First-principles data

tetragonal CdSc2S4 (#82); WC; Hill-averaged shear modulus G_H: 8.89 GPa; VRH Young's modulus: 23.88 GPa; elastic stiffness coefficient c11: 29.79 GPa; elastic stiffness coefficient c12: 22.28 GPa; elastic stiffness coefficient c13: 22.31 GPa
L12 VPd3; SCAN; min. optical phonon freq. at Γ (imag. as negative): 130.7 1/cm
rhombohedral Hf2Y (#166), same cell size and shape as Lu2Y; GGA-PBE; density of states N(E) averaged over approximately E_F ± 0.2 eV: 1.230 states/eV per atom; Fermi-surface average of v_F: 2.537 10⁵ m/s
rhombohedral InBAsSb (#160); LAK; cell volume per atom: 24.4 Å³ per atom
InAlO3 (R3m), -0.75% biaxial strain in the (10-10) plane; GGA-PBE; energy relative to the unstrained structure: 1.302 meV atom⁻¹; direction-averaged in-plane stress σ_ip (positive for tension): -2.236 GPa
monoclinic MnGeSSe (#6); LDA (remark: doubtful: it includes the strain energy of another functional's geometry); enthalpy of formation: -0.15 eV per atom
trigonal GeSiCSn (#156); LAK; density of states N(E) averaged over approximately E_F ± 0.2 eV: 0.019 states/eV per atom
CaPbZr2O6 (Pmm2); MACE-MPA-0 (machine-learned potential); cell volume per atom: 15.0 Å³ per atom
monoclinic GaAlSe3 (#8); HSE06@PBE; theoretical min. direct gap: 1.701 eV
rhombohedral TaNb3Co8 (#160), +2% (0001) biaxial strain; GGA-PBEsol; density of states N(E) averaged over approximately E_F ± 0.4 eV: 1.594 states/eV per atom; spin polarization near the Fermi level: -9.64 %; maximum site-projected spin moment: 0.525 Bohr magnetons
trigonal W2SSe3 (#156); PBE+D3(BJ); length of lattice vector a: 3.248 Å; lattice parameter c: 12.62 Å; crystal density: 9.171 g/cm3; average nearest-neighbor distance ⟨d_NN⟩: 2.494 Å
A-type Lu2O3 (#164); PW91; theoretical min. direct gap: 3.929 eV; vs observed: Lu2O3 (cubic, Ia-3): band gap 5.8 eV
hexagonal MgIr6Ga6 (#191), pressurized to 4 GPa; GGA-PBEsol; volumetric change: -1.940 %
rhombohedral InB2P3 (#146), -1% (11-20) biaxial strain; MACE-MPA-0+D3(BJ) (machine-learned potential); cell volume per atom: 15.3 Å³ per atom
trigonal Mg3S2Se (#156); MACE-MPA-0 (machine-learned potential); enthalpy of formation: -1.36 eV per atom
CuTe2Br, 2D sheet; GGA-PBEsol; theoretical min. direct gap: 1.161 eV
cubic Cd3ZnTe4 (#215); LDA; bulk elastic modulus: 49 GPa
rhombohedral ScSbO3 (#160); GGA-PBEsol; theoretical E_gap: 3.33 eV
orthorhombic Ni2GaSb (#31), ε_[001] = -1.2%, uniaxial; GGA-PBEsol; maximum distance from Ni to its first-shell neighbors: 3.036 Å; mean transverse strain ε_trans: 0.403 %
orthorhombic GeHf2O6 (#21), +1% (100) biaxial strain; PW91 (remark: doubtful); orientationally averaged effective hole mass (harmonic average): 2.857 m_0
cubic SrNbO3; PET-OMat-S (machine-learned potential); cell volume per atom: 13.7 Å³ per atom; vs observed: SrNbO3 (Pnma): volume 13.07 Å³/atom (diffraction)
monoclinic WMoS3Se (#8), +0.75% (100) biaxial strain; GFN1-xTB (tight binding) (remark: doubtful: it relaxed to a cell whose proportions differ from the given one's by over 8%); conduction-band effective mass: 0.77 m_0
TiSeTe, sheet; GGA-PBEsol; enthalpy of formation: -0.80 eV per atom
hexagonal Sc2GaAlO6 (#187), -1% (0001) biaxial strain; HSE06; theoretical E_gap: 5.28 eV